According to DFT-HSE06, KBH4 (potassium borohydride) in F-43m has a theoretical electronic band gap of 7.57 eV. At the DFT-r2SCAN level, CsPb2S2F in Imm2 shows a mass per unit volume of 6.26 g cm⁻³ and a cohesive energy of 3.54 eV/atom. At the DFT-r2SCAN level, NaAu2Si2 in I4/mmm shows a cell volume per atom of 18.6 Å^3/atom. At the DFT-r2SCAN level, ordered PtSe0.25S0.75 in I-42m (temperature: 300) shows an average lattice thermal conductivity κL at room temperature without isotope scattering (Boltzmann transport equation, r2SCAN) of 49.20 W/mK, a wave-like tunneling fraction of the lattice thermal conductivity at room temperature from the Boltzmann transport equation with r2SCAN of 0.0 % and a proportion of heat-carrying phonon scattering due to four-phonon interactions in an r2SCAN BTE calculation at room temperature of 10 %. According to r2SCAN+rVV10, LaAs2 (lanthanum diarsenide) in Cc has a cell volume per atom of 25.2 Å^3/atom. In experiments on LaAs2 (Cc), the volume is 24.90 Å³/atom (295 K, diffraction). According to DFT-HSE06, NaRhF4 in Cmmm has a theoretical electronic band gap of 3.35 eV. According to an independent-particle absorption spectrum (r2SCAN+rVV10, shifted to HSE06's gap), GeTe (germanium telluride) in Cmc21 has a 589 nm birefringence of 3.196, a refractive index at 589 nm of 3.67 and a theoretical energy of the absorption threshold above the fundamental gap of 0.17 eV. As measured, GeTe (R3m) has a refractive index of 6. According to r2SCAN+rVV10, In2TeSe2 in R3m has a theoretical electronic band gap of 1.25 eV. At the DFT-r2SCAN level, TiAu4 in I4/m shows a theoretical electronic band gap of 0.00 eV. According to DFT-r2SCAN, ordered Hf0.5Zr0.5 in P4/mmm has a magnetic moment per atom of 0.00 μ_B/atom. At the r2SCAN+rVV10 level, CuCd2GaTe4 in I-42m shows a cell volume per atom of 30.6 Å^3/atom. According to r2SCAN+rVV10, Sn3(PO4)F3 in R3 (remark: with a line 92% as strong at 262 cm⁻¹) has a wavenumber of the most intense Raman band in the 120–400 cm⁻¹ region of 381 cm^-1. At the DFT-r2SCAN level, Mg4Pt3Sb4 in I-42m shows a cell volume per atom of 22.1 Å^3/atom. At the r2SCAN+rVV10 level, Pd2SbI2 in R3m shows a mass per unit volume of 7.43 g cm⁻³, an E_hull (compound itself excluded from the hull) of 12 meV atom⁻¹, a cohesive energy of 3.29 eV/atom and a DOS(EF) of 0.40 per eV per atom. According to r2SCAN+rVV10, Pt3HgIn2 in P6/mmm has a theoretical electronic band gap of 0.00 eV. According to DD-RSH-CAM with spin-orbit coupling, Ba2Ag2Te3 in R-3m has a theoretical DD-RSH-CAM Eg(min. direct) − Eg(fundamental) of 0.27 eV. At the DFT-HSE06 level, LiTh3AsO5 in R-3m shows a theoretical electronic band gap of 2.12 eV. At the r2SCAN+rVV10 level, RbClF in I4/mmm shows a mass per unit volume of 3.23 g cm⁻³, an E_hull (compound itself excluded from the hull) of -24 meV atom⁻¹ and a cohesive energy of 3.07 eV/atom. According to DFT-r2SCAN, SrGeF6 (strontium hexafluorogermanate) in R-3m has a magnetic moment per atom of 0.00 μ_B/atom. According to r2SCAN+rVV10, Sr4PtSe3 in Pm-3m (remark: without LO-TO splitting) has a highest-frequency Γ mode without LO–TO splitting of 159 cm^-1. At the DFT-r2SCAN level, Mo2CuB3 in P-6m2 shows a cell volume per atom of 9.8 Å^3/atom. At the DFT-HSE06 level, PtGeS in Pca21 shows a theoretical electronic band gap of 1.44 eV. According to r2SCAN+rVV10, Bi2TeSeS in R3m (remark: without LO-TO splitting) has a highest-frequency Γ mode without LO–TO splitting of 226 cm^-1. At the r2SCAN, of the electrons alone, at long wavelengths level, Cd2V2O7 in C2/m shows an index of refraction of 2.067 and a birefringence of 0.047. According to DFT-r2SCAN, ordered Na0.5Li0.5O in P63/mmc has a cell volume per atom of 10.0 Å^3/atom. At the DFT-r2SCAN level, Pb3MgO4 in P63/m shows an E_form of -1.64 eV/atom. At the r2SCAN+rVV10 level, K3Ti2O4F3 in Fmm2 shows a static relative permittivity of 15.7. At the DFT-PBEsol level, Tl2Ga2Te3 in R-3m shows a cell volume per atom of 31.9 Å^3/atom. At the Boltzmann equation in PET-MAD, on a structure that the potential relaxed and DFT didn't level, CuGaGe2P4 in I-4 (temperature: 300) shows a κC/(κP + κC) at room temperature (phonon BTE, ML potential) of 0.0 %, a four-phonon scattering fraction for heat-carrying phonons at room temperature (BTE, MLIP) of 13 % and a MFP below which phonons contribute 50% of κ_lat at room temperature (ML potential, BTE) of 326.8 nm. According to DFT-r2SCAN, MgIn2GeO6 in R3 has a smallest principal value of the conduction-band effective mass tensor of 0.25 m_e, a heaviest principal electron mass of 0.26 m_e, an electron effective mass for density of states calculations of 0.25 m_e, an interband spacing to the next-higher band at the electron band edge of 3.70 eV, a minimum CB to CB+1 separation ΔE_min around the CBM of 3.61 eV and an effective hole mass mh* along the direction of smallest mass of 2.95 m_e. At the Slack's formula on r2SCAN+rVV10's elastic constants level, K4OBr2 in I4/mmm shows a κL (Slack, 300 K) of 1.2 W/mK. According to DFT-r2SCAN, Ca2Mg3Al in P63/mmc has an E_form of -0.18 eV/atom.